Computed values

## ordered Si0.5Ge0.5 (Pnma, orthorhombic), +3% strain along [010], no Poisson relaxation
PBE0 results
calculated energy band gap: 1.2 eV
measured: Si0.5Ge0.5 (alloy, amorphous): optical gap 1.45 eV (film, hydrogenated a-Si,Ge:H, about 50 at.% Ge, glow discharge, Tauc plot)

## Sr2AsNbO6 (P4/mmm, tetragonal)
GGA-PBE results
formation energy per atom: -2.4 eV atom⁻¹

## PtIr6 (R-3m, rhombohedral), ε_[0001] = -0.5%, uniaxial
PET-OMat-S (machine-learned potential) results
strain energy: 0.611 meV atom⁻¹
applied uniaxial stress (σ > 0 for tension): -2.621 GPa

## Al3Zr3C5 (P63/mmc, hexagonal)
GGA-PBEsol results
formation energy per atom: -0.6 eV atom⁻¹

## ordered Hf0.6Zr0.4N (Immm, orthorhombic)
GGA-PBEsol results
formation energy per atom: -2.0 eV atom⁻¹

## hexagonal diamond tin
GFN1-xTB (tight binding) results
mean atomic volume: 35 Å³ per atom
measured: Sn (I41/amd): volume 27.05 Å³/atom (diffraction)

## ordered LiCl0.75Br0.25 (R-3m, rhombohedral), under 2 GPa
GGA-PBE results
cell parameter a: 3.642 angstrom
unit-cell parameter c: 35.63 angstrom
crystal density: 2.604 g/cc
mean nearest-neighbour distance: 2.562 angstrom
minimum first-shell distance around Li: 2.549 angstrom
longest Li bond length in the first coordination shell: 2.650 angstrom

## PtZrS4 (P2/m, monoclinic), +3% strain along [010], no Poisson relaxation
DFT-LDA results
calculated direct band gap: 0.754 eV